Task: estimate the PBE+D3(BJ) result for ordered GaTe0.5Se0.5 [R3m] (+1% biaxial strain in the (0001) plane).
Answer: strain normal to the (0001) plane -0.732 %

Q: What does PBE+D3(BJ) give for ordered AlAs0.5Sb0.5 [P3m1] (-1% uniaxial strain along [0001])?
A: The volume is 25.6 Å³/atom.

Q: What does PBEsol give for GeSiN2O [P21]?
A: The lattice constant a is 5.389 Å, the lattice constant b is 5.000 Å, the lattice constant c is 5.403 Å, the density is 3.698 g/cm³, the mean distance to the nearest neighbour is 1.707 Å and the β of the conventional cell is 116.8 °.

Q: What does HSE06@PBE give for Ba2LaTaO6 [Pmm2] (at 4 GPa)?
A: The calculated band gap is 4.23 eV.

Q: What does r²SCAN give for GaSc3O6 [R-3] (at 12 GPa) (remark: without LO-TO splitting)?
A: The highest zone-center phonon frequency is 733 cm-1.

Task: estimate the rev-vdW-DF2 result for tsumoite (BiTe).
Answer: volume 34.9 Å³/atom
Measurements on it find a volume of 33.94 Å³/atom (diffraction).

Task: estimate the r²SCAN result for NbW3S8 [P-6m2] (+2% uniaxial strain along [0001], other dimensions held).
Answer: density of states within about 0.4 eV of the Fermi level 0.183 states/eV per atom

Task: estimate the PET-OMat-S (machine-learned potential) result for ordered SnS0.5Se0.25Te0.25 [C2/m] (+0.5% biaxial strain in the (100) plane).
Answer: volume 27.6 Å³/atom

Q: What does PBE0 give for BaCd2P2 [P-3m1] (+1% biaxial strain in the (11-20) plane, other dimensions held)?
A: The calculated band gap is 1.80 eV.
When unstrained BaCd2P2 (P-3m1) is measured, the band gap is 1.46 eV (powder, photoluminescence).

Task: estimate the GW (G0W0 from PBE) result for ordered Ge0.5Si0.5O2 [Cmmm] (-1% uniaxial strain along [100]).
Answer: calculated band gap 5.62 eV

Q: What does vdW-DF-cx give for VPtTe4 [P2/m]?
A: The density of states within about 0.2 eV of the Fermi level is 0.676 states/eV per atom, the spin polarisation near the Fermi level is 51.16 % and the largest spin moment on one atom is 1.638 μB.

Task: estimate the PBEsol result for ordered CdSe0.2Te0.8 [I4/mmm] (+2% uniaxial strain along [110]).
Answer: volume 26.4 Å³/atom

Q: What does PET-MAD-S 1.6 (machine-learned potential) give for HfN [F-43m] (+2% biaxial strain in the (110) plane)?
A: The volume is 15.0 Å³/atom.
Experimentally, unstrained HfN (Fm-3m) has a volume of 11.53 Å³/atom (diffraction).

Q: What does r²SCAN give for BaGe [Cmcm] (remark: doubtful)?
A: The mean Fermi velocity is 3.740 10⁵ m/s.

Task: estimate the r²SCAN result for ordered Hf0.5Zr0.5Si0.5Ge0.5 [Pm] (-2% biaxial strain in the (001) plane).
Answer: density of states within about 0.2 eV of the Fermi level 0.285 states/eV per atom, energy relative to the unstrained cell 11.66 meV/atom and mean in-plane stress, positive in tension -5.391 GPa

Q: What does HSE06 give for LaYLu2O6 [P4/mmm]?
A: The calculated band gap is 2.97 eV.

Task: estimate the PBEsol result for Sr5Mo5Si6 [Cm].
Answer: lattice constant a 10.71 Å, lattice constant b 12.82 Å, lattice constant c 7.481 Å, density 4.867 g/cm³, mean distance to the nearest neighbour 2.605 Å and β of the conventional cell 133.8 °

Task: estimate the GFN1-xTB (tight binding) result for GaB5N3P3 [Amm2] (remark: doubtful: it relaxed to a cell whose proportions differ from the given one's by over 8%).
Answer: lowest optical phonon at the zone centre (negative if imaginary) -307.2 cm⁻¹

Task: estimate the PBE result for Au3PdSn4 [P-3m1].
Answer: density of states within about 0.2 eV of the Fermi level 0.320 states/eV per atom

Q: What does PBE+D3(BJ) give for K2AgLuCl6 [Fm-3m]?
A: The volume is 28.4 Å³/atom.

Task: estimate the PBE result for MnP-type WP [Pnma].
Answer: density of states within about 0.2 eV of the Fermi level 0.416 states/eV per atom

Task: estimate the PET-OMAD-S (machine-learned potential) result for BTaSi2 [R3m] (at 8 GPa).
Answer: volume 12.8 Å³/atom

Task: estimate the GFN1-xTB (tight binding) result for NbW3SSe7 [P3m1] (-1% uniaxial strain along [1-100]).
Answer: density of states within about 0.4 eV of the Fermi level 0.299 states/eV per atom, energy relative to the unstrained cell 0.850 meV/atom and uniaxial stress, positive in tension -1.473 GPa

Task: estimate the PBE result for zinc-blende CdTe [F-43m].
Answer: calculated smallest direct gap 0.611 eV
When it is measured, the band gap is 1.5 eV (sphalerite, at Γ).